HSE06 gives ceria (CeO2) [Fm-3m] (+1% uniaxial strain along [111]) a calculated min. direct gap of 3.731 eV. When unstrained CeO2 (cubic fluorite, Fm-3m) is measured, the smallest direct gap is 3.27 eV (powder, UV-vis absorption). r2SCAN gives RbO3Cl [R3m] a formation enthalpy of -0.84 eV atom⁻¹. In experiments on RbO3Cl (R3m), the formation enthalpy is -392.4 kJ/mol (298 K). PBE gives Mo2CAl [No. 187] (on the lattice of Mo2CSi) a calculated bandgap of 0.00 eV. PBEsol gives TiSi2C3 [No. 119] a calculated bandgap of 0.75 eV.